Formula  Symmetry  Case  Theory  Remark  Result  experimental value
MnPd2Co2Fe5  Amm2  -  GGA-PBEsol  -  atomic volume 11.9 Å³/atom  -
WCrN2  P6_3/mmc  -  GGA-PBE  doubtful  density of electronic states g(E) within roughly 0.2 eV on either side of the Fermi level 0.614 states/eV per atom  -
ordered SnReS3.5Se0.5  P3m1  -  PET-MAD-S 1.6 (machine-learned potential)  doubtful: it includes the strain energy of another functional's geometry  formation energy per atom -0.18 eV/atom  -
Pb2LaNaO6  P4/mmm  -  optB88-vdW  doubtful: it includes the strain energy of another functional's geometry  formation energy per atom -1.69 eV/atom  -
SiC (silicon carbide)  P6_3/mmc  -  GFN1-xTB (tight binding)  -  computed E_g^dir 4.148 eV  SiC (3C, F-43m): smallest direct gap = 6.0 eV (298 K)
ordered Ga0.5Al0.5As  P3m1  +3.6% equibiaxial strain in (0001)  r²SCAN  -  atomic volume 24.2 Å³/atom  -
WC-type tungsten mononitride  -  -  GGA-PBE  -  density of electronic states g(E) within roughly 0.2 eV on either side of the Fermi level 0.528 states/eV per atom; average band velocity magnitude at E_F 6.923 10⁵ m/s  -
nickeline (nickel arsenide)  P6_3/mmc  input structure in space group P63/mmc  GGA-PBEsol  -  density of electronic states g(E) within roughly 0.2 eV on either side of the Fermi level 0.602 states/eV per atom  -
HfSi3O8  P3  at a pressure of 1.5 GPa  r²SCAN  -  computed E_g 5.71 eV  -
Hf2Si  R-3m  -  GGA-PBE  -  elastic stiffness coefficient c13 92.20 GPa; elastic stiffness coefficient c33 155.2 GPa; elastic stiffness coefficient c44 86.57 GPa  -
ordered CdSe0.2Te0.8  I4/mmm  -  GGA-PBEsol  -  formation energy per atom -0.29 eV/atom  -
ordered GaSe0.25S0.75  -  sheet  r2SCAN+D3(BJ)  -  computed E_g^dir 2.903 eV  -
ordered Pt2Ge0.25Si0.75  Pm  at the lattice parameters of Ni8GeSi3  GGA-PBEsol  -  computed E_g 0.00 eV  -
GeSi3O8  C2  +1.6% biaxial strain in the (001) plane  WC  -  computed E_g^dir 5.030 eV  -
ordered In0.5Ga0.5Se  -  sheet  WC  -  average electron effective mass 0.15 m_0  -
ordered In0.5Ga0.5P0.5As0.5  P3m1  under uniaxial strain of +0.75% in the [0001] direction  GGA-PBEsol  -  computed E_g^dir 0.226 eV  -
ordered In0.5Ga0.5P0.5Sb0.5  P3m1  (0001) biaxial strain, ε_∥ = +2.4%, ε_⊥ = 0  GGA-PBEsol  -  computed E_g 0.00 eV  -
nevskite (bismuth monoselenide)  -  -  DFT-LDA  -  B_0 48 GPa  -
AuNiMn2As2  R3m  -  LAK  -  density of electronic states g(E) within roughly 0.2 eV on either side of the Fermi level 0.215 states/eV per atom; degree of spin polarisation around E_F 77.27 %; largest atomic spin magnetic moment 4.217 μ_B  -
TlPt5As  P4/mmm  -  MACE-MPA-0 (machine-learned potential)  -  formation energy per atom -0.14 eV/atom  -
Cd3S2Se  P3m1  -  GW (G₀W₀@PBE)  -  computed E_g 1.28 eV  -
ordered Si0.5Ge0.25Sn0.25  Pm  +4.5% equibiaxial strain in (010)  PET-MAD-S 1.6 (machine-learned potential)  without LO-TO splitting  highest optical phonon frequency at Γ 416 cm^-1  -
ordered Hf0.5Zr0.5N  Amm2  -  GGA-PBEsol  -  atomic volume 11.6 Å³/atom  -
Ca2NI  R-3m  -  GGA-PBEsol  -  D_calc 4.154 g/cm3; mean distance to the closest neighbouring atom 2.670 Å; unit-cell parameter a 3.761 Å; cell length c 21.64 Å; avg. NN distance at the Ca site (3 neighbors) 2.477 Å  a = 3.809, c = 21.795 Å
InSr2LiSb2  Pmn2_1  -  GGA-PBEsol  doubtful  density of electronic states g(E) within roughly 0.4 eV on either side of the Fermi level 0.300 states/eV per atom  -
vacancy-ordered double perovskite cesium hexachloroplumbate(IV)  -  at a pressure of 1.5 GPa  GGA-PBE  -  lowest q = 0 optical phonon frequency ν_opt (minus sign if imaginary) 49.74 cm^-1; birefringence n_∥ − n_⊥ relative to the optic axis 0.000  -
MgCd4Zn3O8  Pm  +1.2% uniaxial strain along [001]  revTPSS  doubtful: the gap is so narrow that the bands may be inverted  reciprocal of the direction-averaged inverse hole effective mass 0.196 m_0  -
NiPt2Sb2  Ibam  -  GGA-PBE  -  formation energy per atom -0.33 eV/atom  -
VO2 (vanadium dioxide)  I4_1/amd  -  DFT-LDA  -  density of electronic states g(E) within roughly 0.2 eV on either side of the Fermi level 0.698 states/eV per atom; degree of spin polarisation around E_F 91.90 %; largest atomic spin magnetic moment 0.991 μ_B  -
Pb6SSe2Te3  P3m1  -  GGA-PBEsol  -  atomic volume 38.9 Å³/atom  -
ordered Zn0.5Hg0.5S0.5Se0.5  P3m1  at a pressure of 0.5 GPa  GGA-PBE  doubtful: the gap is so narrow that the bands may be inverted  average electron effective mass 0.03 m_0  -
IrMg3  P6_3/mmc  +1.5% equibiaxial strain in (0001)  r²SCAN  -  density of electronic states g(E) within roughly 0.2 eV on either side of the Fermi level 0.319 states/eV per atom  -